{"compound": "monoclinic MgCdZnO3", "space_group": "Cm, #8", "system": "+2% uniaxial deformation along [001]", "method": "LDA", "energy relative to the unstrained cell [meV/atom]": 0.711, "uniaxial stress, positive in tension [GPa]": 0.942}
{"compound": "cubic perovskite SrNbO3", "space_group": "Pm-3m, #221", "system": "+2% uniaxial deformation along [001]", "method": "PET-OMat-S (machine-learned potential)", "volume [Å³ per atom]": 13.8, "measured": "unstrained SrNbO3 (Pnma): volume = 13.07 Å³/atom (diffraction)"}
{"compound": "rhombohedral CoCu2Al2", "space_group": "R3m, #160", "system": "(0001) in-plane biaxial strain of +2%", "method": "GGA-PBE", "magnetic moment [μB per atom]": 0.18}
{"compound": "Pt5Ni3", "space_group": "Cmm2", "method": "MACE-MPA-0 (machine-learned potential)", "bulk modulus [GPa]": 230}
{"compound": "hexagonal LuZn4FeO7", "space_group": "P6_3/mmc, #194", "method": "PBE+U", "lattice constant a [Å]": 3.363, "lattice constant c [Å]": 33.25, "measured": "a = 3.327, c = 32.53 Å ((1,4)-type)"}
{"compound": "β-Zr", "space_group": "Im-3m", "method": "PET-OMat-S (machine-learned potential)", "volume [Å³ per atom]": 22.8, "measured": "volume = 23.72 Å³/atom (diffraction)"}
{"compound": "hexagonal Ta4AlGeC2", "space_group": "P-6m2, #187", "method": "SCAN", "remark": "doubtful: it includes the strain energy of another functional's geometry", "formation energy [eV per atom]": -0.50}
{"compound": "HfWSe2Te2", "space_group": "P2/m", "method": "GGA-PBEsol", "remark": "doubtful: it relaxed to a cell whose proportions differ from the given one's by over 8%", "formation energy [eV per atom]": -0.51}